{"compound": "Ti8Si", "space_group": "P6/mmm", "method": "DFT (r2SCAN)", "heat of formation [eV/atom]": -0.14}
{"compound": "orthorhombic Cd2HgTe3", "space_group": "Imm2", "method": "DFT (r2SCAN)", "heat of formation [eV/atom]": -0.44}
{"compound": "paramelaconite (Cu4O3)", "method": "DFT (r2SCAN)", "heat of formation [eV/atom]": -0.65}
{"compound": "A15 Nb3Al", "space_group": "Pm-3n", "system": "no spin", "lab value": "Nb3Al (Pm-3n): formation enthalpy = -77 kJ/mol (powder, 298 K, Knudsen effusion vapour pressure)", "method": "DFT (r2SCAN)", "heat of formation [eV/atom]": -0.22}
{"compound": "orthorhombic NbScF7", "space_group": "Imma", "method": "HSE06+D3", "heat of formation [eV/atom]": -3.52}
{"compound": "NbAl2C3", "space_group": "R-3m", "method": "r2SCAN+rVV10", "heat of formation [eV/atom]": -0.28}
{"compound": "hexagonal Ta2ZrGe3", "space_group": "P-6m2", "method": "DFT (r2SCAN)", "heat of formation [eV/atom]": -0.21}
{"compound": "tetragonal Mg3NTe2", "space_group": "I4/mmm", "method": "r2SCAN+rVV10", "heat of formation [eV/atom]": -0.72}
{"compound": "monoclinic Pd5NiB", "space_group": "Cm", "method": "DFT (r2SCAN)", "heat of formation [eV/atom]": -0.13}
{"compound": "orthorhombic Ni3Fe13", "space_group": "Amm2", "method": "DFT (r2SCAN)", "heat of formation [eV/atom]": -0.04}
{"compound": "trigonal Al2Co5Te3", "space_group": "P-3m1", "method": "r2SCAN+rVV10", "heat of formation [eV/atom]": -0.16}
{"compound": "BaNi4O8", "space_group": "R-3m", "method": "r2SCAN+U", "heat of formation [eV/atom]": -1.25}
{"compound": "orthorhombic Nb4LiO5", "space_group": "Pmmn", "system": "treated as non-magnetic", "method": "DFT (r2SCAN)", "heat of formation [eV/atom]": -2.17}
{"compound": "rhombohedral Tc3TiMn4O12", "space_group": "R3c", "method": "r2SCAN+U", "heat of formation [eV/atom]": -2.09}
{"compound": "monoclinic BaCs2I4", "space_group": "C2", "method": "DFT (r2SCAN)", "heat of formation [eV/atom]": -1.91}
{"compound": "ThMn2GaSi", "space_group": "I4mm", "method": "DFT (r2SCAN)", "heat of formation [eV/atom]": -0.53}
{"compound": "orthorhombic MoCu2O4F2", "space_group": "Pbcn", "method": "DFT (r2SCAN)", "heat of formation [eV/atom]": -1.70}
{"compound": "monoclinic V2TiS7", "space_group": "P21/m", "method": "r2SCAN+rVV10", "heat of formation [eV/atom]": -1.07}
{"compound": "tetragonal Al3Mn2Si2", "space_group": "I4/mmm", "method": "DFT (r2SCAN)", "heat of formation [eV/atom]": -0.17}
{"compound": "FePb2Sb", "space_group": "P21/m", "method": "r2SCAN+rVV10", "heat of formation [eV/atom]": 0.19}
{"compound": "monoclinic Bi2FeW", "space_group": "C2/m", "method": "r2SCAN+rVV10", "heat of formation [eV/atom]": 0.09}
{"compound": "(ClO2)Sc4Ge4OF27", "space_group": "P1", "method": "r2SCAN+rVV10", "heat of formation [eV/atom]": -2.98}
{"compound": "cubic ScF3", "lab value": "formation enthalpy = -1629.2 kJ/mol (298 K)", "method": "DFT (r2SCAN)", "heat of formation [eV/atom]": -4.26}
{"compound": "cubic WMn3O6", "space_group": "Pa-3", "method": "r2SCAN+U", "heat of formation [eV/atom]": -2.10}